At the PBEsol level, the (11-20) face of potassium titanium selenide (KTiSe2) (R3m, #160) (5.6-Å-thick slab) shows a net moment of 0.04 μB per atom.

According to SevenNet-l3i5 (machine-learned potential), WSiC2 (P6_3mc, #186) (remark: without LO-TO splitting) has a top optical phonon of 922 cm⁻¹.

According to r2SCAN+rVV10, titanium manganese boride (Ti2MnB6) (R-3m, #166) (remark: doubtful) has a volume of 8.4 Å³ per atom.

According to AM05, Fe substituting for Ni in TiNiSi2 (Pmmm) (1 in 8) (remark: doubtful: it includes the strain energy of another functional's geometry) has a substitution energy of 0.39 eV.

At the PBEsol level, H(O) (3-fold site) in MgZnGe2O6 (R3, #146) (on 1 of 24 sublattice sites) shows a substitution energy of 5.43 eV.

At the PBE level, a 2D sheet of GaS (gallium(II) sulfide) shows an electron affinity of 3.67 eV.

According to PBE+D3(BJ), Te(Se) (q = 0) (next to 3 Mo) in WMoSe2Te2 (P3m1, #156) (relative to the pure elements, supercell of 24 atoms) has a defect formation energy of 0.63 eV.

According to PBEsol, the (001) surface of Ta4InTe4Se4 (F-43m) (16.8 Å film) has a density of states within about 0.2 eV of the Fermi level of 0.415 states/eV per atom.

At the HSE06@PBE level, the (010) face of monoclinic sodium hydroxide (P2_1/m, #11) (8.4-Å-thick slab) shows a calculated smallest direct gap of 4.323 eV.

According to PBEsol, the (110) surface of L10 FePt (P4/mmm) (9.5 Å film) has a largest spin moment on one atom of 3.067 μB.

At the SevenNet-l3i5+D3(BJ) (machine-learned potential) level, In3PAs2 (C2, #5) shows a bulk modulus of 57 GPa.

At the r2SCAN+D3(BJ)-ATM level, V(Ti) (q = 0) (next to 6 Te) in Ti3Se4Te2 (P-3m1, #164) (supercell of 36 atoms) shows a density of states within about 0.4 eV of the Fermi level of 0.402 states/eV per atom.

According to RPBE+D3, a neutral In-on-Bi antisite in InGaAsBi (Pmm2) (under +2.4% of biaxial strain in the (100) plane ({100} on the underlying tetragonal axes), 32-atom cell, from the pure elements) (remark: doubtful: it includes the strain energy of another functional's geometry) has a defect formation energy of 0.09 eV.

According to PBE, the (11-20) face of O3-potassium chromium disulfide (7.2-Å-thick slab) has an electron affinity of 2.93 eV.

At the r2SCAN level, P substituting for Ge in SnGe (P63mc) (1 in 18) (remark: doubtful) shows a density of states within about 0.4 eV of the Fermi level of 0.126 states/eV per atom.

According to PBE, Sn substituting for In in Hf3InN4 (Pm-3m) (1 in 4) (remark: doubtful: it includes the strain energy of another functional's geometry) has a substitution energy of 0.96 eV.

According to r2SCAN, intermetallic La2CuAl7 (P4mm, #99) has a lattice constant a of 4.313 Å and a lattice constant c of 10.94 Å.

According to PBE+D3, a 2D sheet of tetradymite-type Bi2SeTe2 (3-layer slab) has a calculated band gap of 0.39 eV. As measured, bulk Bi2SeTe2 (kawazulite, rhombohedral tetradymite-type, R-3m) has a band gap of 0.3 eV (single crystal, 295 K, infrared reflectance with Kramers-Kronig analysis).

According to PBEsol, the (11-20) surface of MgZn2Te3 (P3m1) (8.7 Å film) has a surface energy of 0.32 J/m².

At the PBEsol level, the (11-20) face of intermetallic NiFe (P-6m2, #187) (6.2-Å-thick slab) (remark: doubtful) shows a spin polarisation near the Fermi level of -69.67 %.

According to PBE, cadmium zinc oxide (CdZnO2) (R3m, #160) has an energy of formation of -1.17 eV per atom.

At the r2SCAN level, Cu3Se2 (P-421m) shows a density of states within about 0.2 eV of the Fermi level of 0.858 states/eV per atom.

At the PBE level, a sheet of SnGeSSe (Pmc21) (1 layer) shows a mean electron mass of 0.54 electron masses.

According to PBE, the (0001) face of alpha-gallium oxide (R-3c, #167) (9.1-Å-thick slab) has a calculated band gap of 2.66 eV. When bulk Ga2O3 (α, corundum, R-3c) is measured, the band gap is 5.1 eV.

According to PBE, the (001) surface of alpha-cristobalite SiO2 (P43212) (7.0 Å film) has an ionization potential of 8.04 eV. Measurements on SiO2 (amorphous) find an ionisation energy of 9.4 eV.

According to PW91, the (110) surface of B2 HfCo (Pm-3m) (6.7 Å film) has a work function of 3.73 eV.

At the PBE level, the (001) face of CsBSe3 (P2_1/c, #14) (5.9-Å-thick slab) (remark: doubtful: it includes the strain energy of another functional's geometry) shows a surface energy of 0.13 J/m².

According to LAK, Mo(W) (q = 0) (site 2 of 2) in tungsten molybdenum sulfide (W3MoS8) (P-6m2, #187) (supercell of 48 atoms) has a calculated widest gap near the Fermi level of 0.985 eV and a calculated gap between filled and empty levels of 0.985 eV. Experiment gives Mo0.25W0.75S2 (alloy, P63/mmc) an optical gap of 1.9 eV (1 layer, reflectance contrast at room temperature).

According to LDA, the (010) face of GeSiN2O (Cc, #9) (8.5-Å-thick slab) has an electron affinity of 4.27 eV.

At the rev-vdW-DF2 level, Sc(Mo) in TaMoS2Te2 (P-6m2, #187) (on 1 of 4 sublattice sites) (remark: doubtful) shows a density of states within about 0.4 eV of the Fermi level of 0.691 states/eV per atom.

According to PBE+D3(BJ), tantalum tungsten molybdenum sulfide (Ta2WMoS8) (Cm, #8) has a volume of 17.8 Å³ per atom.

At the PBEsol+D3(BJ) level, the (100) face of Ga2AlAsSb2 (Imm2, #44) (4.3-Å-thick slab) (remark: doubtful: it includes the strain energy of another functional's geometry) shows a surface energy of 0.75 J/m².